| compound | symmetry | system | theory | computed Eg [eV] | experiment |
|---|---|---|---|---|---|
| Al4GaSb4As | Imm2 | - | hybrid DFT (HSE06) | 1.28 | - |
| In2AlGaSe6 | #1 | at p = 6 GPa | r2SCANh | 2.09 | - |
| AgBGeO4 | #82 | - | DFT-PBEsol | 1.56 | - |
| HfRuIrIn | #216 | - | mBEEF | 0.00 | - |
| Ba2TlInBr5Cl | P1 | on the lattice of Sr2TlInBr5Cl | DFT (LDA) | 3.05 | - |
| InBi2AsTa4O16 | P1 | - | rVV10 | 2.80 | - |
| TiTaPtAl3 | Amm2 | - | HSEsol | 0.00 | - |
| GaB4P4Sb | #82 | - | rSCAN | 1.23 | - |
| Nb2RuAl3 | #194 | - | hybrid DFT (HSE06) | 0.00 | - |
| WOF3 | #63 | - | rVV10 | 0.00 | - |
| AuAl | #198 | - | hybrid DFT (HSE06) | 0.00 | AuAl (monoclinic B31, P21/m): band gap 0 eV (metallic, no gap) |
| In6N3PAs2 | #157 | at p = 2 GPa | hybrid DFT (HSE06) | 0.00 | - |
| Sn3STe2 | #8 | - | hybrid DFT (HSE06) | 0.44 | - |
| InGa3AlSb5 | #160 | - | hybrid DFT (HSE06) | 0.46 | - |
| NaLiGa2S4 | #82 | - | PBE0 | 4.73 | - |
| HfPtSSe3 | Pm | - | rev-vdW-DF2+SOC | 0.18 | - |
| MgZn2S3 | #156 | - | DFT (r2SCAN) | 2.92 | - |
| Co2FeGa | #123 | in the unit cell of Co2FeAl | DFT (r2SCAN) | 0.00 | unstrained Co2FeGa (Fm-3m): band gap 0 eV (metallic, no gap) |
| Sc2CrAuC | P4/mmm | at 4 GPa | AM05 | 0.00 | - |
| CdHg5Te6 | #156 | under uniaxial strain of -1.6% in the [0001] direction | optB88-vdW | 0.00 | - |
| ZrTiSn2S2Se6 | #8 | - | optB88-vdW | 0.27 | - |
| In3Ga2N4As | #160 | under uniaxial strain of +2.25% in the [0001] direction | MS-B86bl | 0.00 | - |
| ZrV2C | #194 | - | HSE12s+SOC | 0.00 | - |
| ordered CdS0.5Te0.5 | #31 | - | hybrid DFT (HSE06) | 1.20 | - |
| CdPbSSe | #156 | - | DFT (r2SCAN) | 1.17 | - |
| AlVO4 | #13 | at p = 3 GPa | RS-DDH | 2.89 | - |
| In3P2As | Imm2 | - | hybrid DFT (HSE06) | 1.00 | - |
| Rh4Ni2AlIn5 | #139 | in the unit cell of Co4Ni2AlIn5 | WC | 0.00 | - |
| Mg2PtGaO6 | #146 | - | hybrid DFT (HSE06) | 0.00 | - |
| ScAlO3 | Pm-3m | - | DFT (LDA) | 1.44 | - |
| Mg2Hf2AsP3 | #6 | at p = 6 GPa | optB86b-vdW | 0.00 | - |
| Na2PbCdCl6 | #146 | under uniaxial strain of +1.5% in the [1-100] direction, other dimensions fixed | hybrid DFT (HSE06) | 4.53 | - |